Calculated properties

Q: What does r²SCAN give for the (1 1 4) face of Ge4W3 (I4/mmm, tetragonal)?
A: The electron work function is 4.9 eV.

Task: estimate the r²SCAN result for the (10-17) surface of Ta2Fe3Ge (R-3m).
Answer: electron work function 4.1 eV

Q: What does r²SCAN give for the (1 1 0) face of Be3Ti5 (P4/mmm, tetragonal)?
A: The electron work function is 4.3 eV.

Task: estimate the r²SCAN result for the (1 1 1) face of Ru3Si7 (Im-3m, cubic).
Answer: electron work function 4.8 eV

Task: estimate the r²SCAN result for the (110) surface of Zr3Os (I-42m).
Answer: electron work function 3.6 eV

Task: estimate the r²SCAN result for the (1 1 0) face of cohenite (CFe3).
Answer: electron work function 4.5 eV

Task: estimate the r²SCAN result for the (10-11) face of CoRu3 (P63/mmc, hexagonal).
Answer: electron work function 4.7 eV

Q: What does r²SCAN give for the (130) surface of Ba2AlGe2 (Ibam)?
A: The electron work function is 2.3 eV.

Q: What does r2SCAN+rVV10 give for the (0 2 1) face of Pb6Te5 (C2/m, monoclinic)?
A: The electron work function is 3.7 eV.

Q: What does LDA give for the (10-17) face of pilsenite (Bi4Te3)?
A: The electron work function is 4.3 eV.

Task: estimate the r²SCAN result for the (110) surface of LaZnGa3 (I4mm).
Answer: electron work function 3.7 eV

Task: estimate the r²SCAN result for the (2 0 -1) face of AgCa3Sn3 (C2/m, monoclinic).
Answer: electron work function 3.0 eV

Task: estimate the r2SCAN+rVV10 result for the (1 1 0) face of AsGe2Te6 (C2/c, monoclinic).
Answer: electron work function 5.0 eV

Task: estimate the r²SCAN result for the (0 1 0) face of Fe2Ni (Cmcm, orthorhombic).
Answer: electron work function 4.6 eV

Q: What does r²SCAN give for the (1 0 1) face of B2OsY (Pnma, orthorhombic)?
A: The electron work function is 2.4 eV.

Task: estimate the r²SCAN result for the (1 0 1) face of CoNiSi (Pnma, orthorhombic).
Answer: electron work function 4.8 eV

When LaNi5 (phase not stated) is measured, the work function is 3.47 eV (1200 to 1450 K, thermionic, at maximum emission current, thermionic emission).
Task: estimate the r²SCAN result for the (20-21) surface of CaCu5-type LaNi5 (P6/mmm).
Answer: electron work function 3.7 eV

Q: What does r²SCAN give for the (0 0 1) face of F16Mn7 (C2/m, monoclinic)?
A: The electron work function is 5.4 eV.

Q: What does r²SCAN give for the (10-17) face of Al3Sc4Zn (R-3m, rhombohedral)?
A: The electron work function is 3.5 eV.

Task: estimate the r²SCAN result for the (0 0 1) face of AuHfPt (P4/nmm, tetragonal).
Answer: electron work function 4.9 eV

Task: estimate the r²SCAN result for the (1 0 1) face of Nb5Si3 (I4/mcm, tetragonal).
Answer: electron work function 3.9 eV

Q: What does r²SCAN give for the (1 0 3) face of C2WY (Pnma, orthorhombic)?
A: The electron work function is 3.4 eV.

Q: What does r2SCAN+rVV10 give for the (1 1 2) face of Hf2Si (I4/mcm, tetragonal)?
A: The electron work function is 3.6 eV.

Task: estimate the r²SCAN result for the (11-20) face of Co3Nb2V (P63/mmc, hexagonal).
Answer: electron work function 4.4 eV

Q: What does r²SCAN give for the (0 0 1) face of GeSc5Se5 (C2/m, monoclinic)?
A: The electron work function is 4.3 eV.

Task: estimate the r²SCAN result for the (1 7 0) face of Al4Au3Si2Th2 (Cmmm, orthorhombic).
Answer: electron work function 4.0 eV

Task: estimate the r²SCAN result for the (0001) surface of TaCo3Ga2 (P-3m1).
Answer: electron work function 4.1 eV

Task: estimate the r²SCAN result for the (2 0 -1) face of Al8Fe3 (C2/c, monoclinic).
Answer: electron work function 4.3 eV

Task: estimate the r2SCAN+rVV10 result for the (0001) face of As3Sn4 (R-3m, rhombohedral).
Answer: electron work function 4.6 eV

Q: What does r²SCAN give for the (1 0 0) face of Rh2Ta (Pnma, orthorhombic)?
A: The electron work function is 4.2 eV.

In experiments on Os (P63/mmc), the work function is 4.84 eV (experimental value quoted from Kawano's 2008 review).
Task: estimate the r²SCAN result for the (3 3 1) face of fcc Os.
Answer: electron work function 4.8 eV

Task: estimate the r²SCAN result for the (1 0 1) face of CuLiSr (Pnma, orthorhombic).
Answer: electron work function 2.6 eV